DFT results

trigonal SnTiPtSe6 (space group #149) by HSE06+D3(BJ) => calculated E_gap 0.8 eV
Cu4Al3 (space group R3m), (11-20) surface, 4.1 Å film by DFT (PBEsol) (remark: doubtful) => electronic density of states near the Fermi level (within about 0.2 eV) 0.378 states/eV per atom
monoclinic Ca3Zn2Si4 (0 1 0) (space group #12), film thickness 6.1 Å by HSE06 hybrid DFT (remark: doubtful: the k-mesh, or the interpolation on it, may be too coarse) => electron work function 3.7 eV
monoclinic La4SbAs2Te (space group #10) by r2SCAN meta-GGA => electronic density of states near the Fermi level (within about 0.4 eV) 0.310 states/eV per atom
orthorhombic ordered Ba0.5Sr0.5Au2 (space group #71) by PET-OMat-S (machine-learned potential) => lowest zone-centre optic mode frequency (negative when imaginary) 30.55 cm^-1
tetradymite-type Sb2SeTe2 (space group #166), point defect In_Sb, substitution level 1/14 by r2SCAN+rVV10 (remark: doubtful: it includes the strain energy of another functional's geometry) => substitution energy E_sub -0.8 eV
orthorhombic TaMoCo4Pt2 (space group #38), point defect Ta_Pt^{×} (site 1 of 2), periodic cell with 32 atoms by r2SCAN meta-GGA => mean outward NN displacement Δr around the defect 0.016 Å, largest displacement magnitude among host-lattice atoms 0.093 Å
LaRuNAs (space group P4/nmm), (100) surface, 8.1 Å film by HSEsol => calculated E_gap 0.0 eV
La3InO3 (space group C2/m) by r2SCAN meta-GGA => cell length a 14.90 Å, unit cell dimension b 4.024 Å, lattice parameter c 12.62 Å
hexagonal TiZnGa (space group #187), point defect Ga_Zn^{×}, 36-atom cell, chemical potentials of the pure elements by DFT (PBEsol) => formation enthalpy -0.2 eV
orthorhombic GeS2 (space group #43) by HSE06 hybrid DFT => cell length a 10.96 Å, unit cell dimension b 22.80 Å, lattice parameter c 8.318 Å; vs experiment: a = 11.66, b = 22.34, c = 6.86 Å (diffraction, on the paper's own axes)
cubic Cs2MoBr6 (space group #225), point defect S_Br, substitution level 1/24 by AM05 => electronic density of states near the Fermi level (within about 0.4 eV) 0.374 states/eV per atom, degree of spin polarisation around E_F 97.53 %, total spin moment m_s of the cell 7.001 Bohr magnetons, max. atomic spin moment m_s 1.741 Bohr magnetons
orthorhombic ScAgTiS4 (space group #74) by r2SCAN meta-GGA => formation enthalpy -1.5 eV per atom
NbVSb4 (space group Cm), Hf substituting for Nb, 1 in 6 by r2SCAN+SOC (remark: doubtful: it includes the strain energy of another functional's geometry) => substitution energy E_sub -0.3 eV
monoclinic ordered Cd0.8Zn0.2Te (space group #8), point defect V_Cd^{×} (site 1 of 4), periodic cell with 30 atoms by r2SCAN meta-GGA => mean outward NN displacement Δr around the defect -0.227 Å, largest displacement magnitude among host-lattice atoms 0.302 Å
triclinic Cd3STe2 (space group #1), point defect Sb_Te (site 2 of 4), substitution level 1/8 by r2SCAN meta-GGA => cell length a 4.397 Å, unit cell dimension b 7.792 Å, lattice parameter c 11.96 Å, average of the 4 shortest interatomic distances from the doping site 2.749 Å, atomic volume change ΔΩ/Ω_0 -0.375 %
tetragonal Sr3Ga2O6 (space group #139) by MS1 (remark: doubtful: it includes the strain energy of another functional's geometry) => formation enthalpy -2.5 eV per atom
monoclinic CoVS3 (1 0 0) (space group #11), film thickness 11.6 Å by DFT (PBEsol) (remark: doubtful: the average over energy may be far from the value at the Fermi level itself, and can even change the other way) => electronic density of states near the Fermi level (within about 0.2 eV) 0.660 states/eV per atom
tetragonal Al2S2Se (space group #109), point defect V_Al^{×}, periodic cell with 40 atoms by rMS-RPBEl => calculated E_LUMO − E_HOMO 0.998 eV
monoclinic ordered Hf0.875Ti0.125C (space group #12), point defect Ti_Hf^{×} (site 1 of 4), periodic cell with 32 atoms by r2SCAN meta-GGA => electronic density of states near the Fermi level (within about 0.4 eV) 0.131 states/eV per atom
orthorhombic IrGe4 (0 0 1) (space group #68), film thickness 8.5 Å by optB88-vdW (remark: doubtful: it includes the strain energy of another functional's geometry) => surface formation energy 1.1 J/m²
rhombohedral CsLi2BiBr6 (space group #148), point defect Pd_Li, substitution level 1/6 by HSE06 hybrid DFT => calculated E_LUMO − E_HOMO 2.479 eV, total spin moment m_s of the cell 1 Bohr magnetons, max. atomic spin moment m_s 0.721 Bohr magnetons
MgSc4Ag5 (space group P4/mmm), neutral Ag vacancy (site 3 of 3), 40-atom cell, from the pure elements by r2SCAN meta-GGA => formation enthalpy 1.5 eV
cubic Mg2NiAg (space group #225) by DFT-LDA => electronic density of states near the Fermi level (within about 0.2 eV) 0.427 states/eV per atom, average band velocity magnitude at E_F 8.063 10⁵ m/s
tetragonal SrAg3Ga (1 0 0) (space group #107), film thickness 9.4 Å by r2SCAN+SOC => surface formation energy 0.8 J/m²
hexagonal Ti5Sn3 (space group #193), point defect Au_Sn, substitution level 1/12 by MS1 (remark: doubtful: it includes the strain energy of another functional's geometry) => substitution energy E_sub 0.1 eV
rhombohedral Mn3Cu3Se8 (space group #166), point defect Fe_Cu (4-fold site), substitution level 1/6 by r2SCAN meta-GGA => electronic density of states near the Fermi level (within about 0.4 eV) 0.492 states/eV per atom, degree of spin polarisation around E_F 29.36 %, total spin moment m_s of the cell 21.27 Bohr magnetons, max. atomic spin moment m_s 3.467 Bohr magnetons
rhombohedral Cr2CoGaO6 (space group #146) by AM05 (remark: doubtful) => calculated widest gap in the density of states around E_F 0.435 eV
tetragonal Ag4Al5 (1 0 0) (space group #139), film thickness 8.6 Å by EAM (force field) => surface formation energy 1.1 J/m²
tetragonal TiW2 (0 0 1) (space group #139), film thickness 9.5 Å by PET-OMAD-S (machine-learned potential) => surface formation energy 4.4 J/m²
tetragonal MnIrPt2 (space group #123), point defect Mn_Pt^{×}, periodic cell with 32 atoms by DFT-LDA => electronic density of states near the Fermi level (within about 0.4 eV) 0.924 states/eV per atom, degree of spin polarisation around E_F 5.32 %, total spin moment m_s of the cell 2.606 Bohr magnetons, max. atomic spin moment m_s 3.488 Bohr magnetons
tetragonal CsAgCl3 (space group #139), point defect Rb_Cs, substitution level 1/6 by MACE-MPA-0 (machine-learned potential) => substitution energy E_sub 0.2 eV